First-principles data

orthorhombic Zr2Zn3Ga (space group Fmmm, #69) by r²SCAN → density 7.28 g/cm³, energy above competing phases -1 meV/atom, cohesive energy 3.57 eV/atom, states at Fermi level 0.42 per eV per atom
tetragonal OsGa3 (space group P42/mnm, #136), (212) facet by r2SCAN+rVV10 (remark: may be polar) → surface energy 1.82 J/m²
α-titanium (space group P63/mmc, #194), dilute limit of Cr doping by r²SCAN → heat of solution of Cr on Ti's site 0.62 eV, heat of solution of Cr on Ti's site at saturation 0.62 eV, change of volume by one atom of Cr on Ti's site -2.0 Å³
δ-tantalum oxide nitride by r²SCAN → formation energy -2.11 eV per atom
tetragonal SrNi2Si2N (space group I4/mmm, #139) by r²SCAN → bulk modulus 135 GPa
monoclinic RbAgHfTe3 (space group P21/m, #11) by r2SCAN+rVV10 → shear modulus 14 GPa, Young's modulus 36 GPa
tetragonal Tb2MgGe2 (space group P4/mbm, #127), (221) facet by r²SCAN → work function 3.61 eV
tetragonal CuCd2GaSe4 (space group I-4, #82) by r2SCAN+rVV10 → volume 24.7 Å³ per atom
ferroelectric perovskite cadmium metatitanate (space group Pna21, #33) by HSE06 → volume 11.0 Å³ per atom; vs expt.: volume = 11.03 Å³/atom (diffraction)
orthorhombic MnFeCo6 (space group Amm2, #38) by r²SCAN → shear modulus 106 GPa, Young's modulus 269 GPa
cubic Fe3PtN (space group Pm-3m, #221), (100) facet by r²SCAN → surface energy 1.78 J/m²
tetragonal LiInGeSe4 (space group I-4, #82), non-spin-polarized by r2SCAN+rVV10 → density 4.73 g/cm³, cohesive energy 3.45 eV/atom
MgTa2N3 (space group P63/mcm) by r²SCAN → formation energy -1.40 eV per atom
orthorhombic ZnAlPS (space group Pca21, #29) by HSE06 → calculated band gap 3.41 eV
orthorhombic Hf4O (space group Cmce, #64), (021) facet by r²SCAN → surface energy 2.15 J/m²
triclinic Mg4Ti5OsO16 (space group P1, #1) by HSE06 → calculated least direct gap 2.00 eV
YRh3 (space group P63/mmc) by r2SCAN+rVV10 → shear modulus 72 GPa, Young's modulus 192 GPa
cubic lanthanum gallium garnet (space group Ia-3d, #230), beryllium on the gallium site (BeGa) by the study of a defect (r2SCAN, against HSE06's band edges, with one trapped carrier's self-interaction removed) → defect's formation energy in mid-gap, under the growth that favours it 1.35 eV
trigonal RbK2SmV2O8 (space group P-3m1, #164) by HSE06 (remark: 4f levels left out) → calculated band gap 4.98 eV
monoclinic Nb2VC3 (space group C2/m, #12) by r²SCAN → shear modulus 207 GPa, Young's modulus 498 GPa
rhombohedral Mo3N2 (space group R-3m, #166), dilute limit of Fe doping by PBEsol → heat of solution of Fe 0.66 eV, heat of solution of Fe at saturation 0.81 eV, change of volume by one atom of Fe -5.1 Å³
rhombohedral Cu8BeAl7O16 (space group R-3m, #166) by B3LYP (remark: the magnetic order is undecided) → magnetic moment 0.03 μB per atom
orthorhombic BaLaCuS3 (space group Cmcm, #63), (130) facet by r²SCAN → surface energy 0.47 J/m²
triclinic Cu7Zn5 (space group P-1, #2) by r²SCAN → volume 12.3 Å³ per atom